C15b Laves phase MgCu4Sn (-2.25% [001] uniaxial strain, lateral dimensions fixed) was studied in DFT (PBEsol), where its density of states within about 0.2 eV of the Fermi level equals 0.147 states/eV per atom, its energy relative to the unstrained cell equals 4.694 meV/atom and its uniaxial stress, positive in tension equals -4.536 GPa. hexagonal InYZn (#189) was studied in DFT (PBEsol), where its density of states within about 0.2 eV of the Fermi level equals 0.439 states/eV per atom. Within WC, tetragonal Ti5W4Ir (#123) is found to have a density of states within about 0.2 eV of the Fermi level of 1.219 states/eV per atom. Within optB88-vdW, triclinic AuAlBrI3 (#1) is found to have a calculated smallest direct gap of 2.412 eV. Within RPA@r2SCAN, hexagonal Al3BN4 (#187) is found to have a formation energy of -0.92 eV/atom. AgCuCoSn (Pmmm) (+3% shear strain between [010] and [100]) was studied in HSE06 hybrid DFT, where its density of states within about 0.2 eV of the Fermi level equals 0.352 states/eV per atom, its mean Fermi velocity equals 5.969 10⁵ m/s, its energy relative to the unstrained cell equals 3.983 meV/atom and its shear stress equals 2.873 GPa. tetragonal VN (#139) was studied in DFT (PBEsol) (remark: doubtful: the cell isn't fully relaxed), where its volume equals 8.5 Å³/atom. Measurements on VN (Fm-3m) find a volume of 8.82 Å³/atom (293 K, diffraction). Within TASK, orthorhombic LaSeO (#64) (using the LaSO cell parameters) is found to have an onset of strong absorption (10 per μm) of 2.777 eV, a reflectance at 589 nm of 21.61 %, a refractive index at 589 nm of 2.737, an extinction coefficient at 589 nm of 0.010, a refractive index at 193 nm of 2.231 and an extinction coefficient at 193 nm of 0.787. Within DFT (PBEsol), tetragonal PtRhCo8 (#83) is found to have a magnetic moment of 1.44 μB/atom. Within DFT (PBEsol), orthorhombic MgV2O4 (#63) (ferromagnetic configuration) is found to have a formation energy of -2.40 eV/atom. trigonal Al3B5P5As3 (#156) was studied in r2SCAN meta-GGA, where its density of states within about 0.4 eV of the Fermi level equals 0.077 states/eV per atom. UCoGa5 (P4/mmm) (+1% biaxial strain in the (001) plane) was studied in r2SCAN+rVV10+SOC, where its volume equals 16.8 Å³/atom. When unstrained UCoGa5 (P4/mmm) is measured, the volume is 17.21 Å³/atom (diffraction). Within SevenNet-l3i5 (machine-learned potential), orthorhombic TaNbFe (#69) is found to have a shear modulus (Hill average) of 16.59 GPa, a Young's modulus (Hill average) of 48.32 GPa, a Poisson's ratio (Hill average) of 0.456, a longitudinal speed of sound in a polycrystal of 4.229 km/s, a transverse speed of sound in a polycrystal of 1.204 km/s and an elastic Debye temperature of 162.4 K. Within r2SCAN+rVV10, C4H2N2S4 (P21/c) (at 4.5 GPa) is found to have a density of states within about 0.4 eV of the Fermi level of 0.155 states/eV per atom. Within DFT (PBEsol), TiLi (P4/nmm) is found to have a density of states within about 0.2 eV of the Fermi level of 0.897 states/eV per atom, a mean Fermi velocity of 2.547 10⁵ m/s, a shear modulus (Hill average) of 16.35 GPa, a Young's modulus (Hill average) of 42.48 GPa, an elastic constant C11 of 101.3 GPa and an elastic constant C12 of 5.79 GPa. monoclinic Sr2CuWO6 (#12) was studied in r2SCAN meta-GGA, where its lattice constant a equals 10.06 Å, its lattice constant b equals 5.444 Å, its lattice constant c equals 5.483 Å, its density equals 6.839 g/cm³, its mean distance to the nearest neighbour equals 2.040 Å and its β of the conventional cell equals 123.0 °.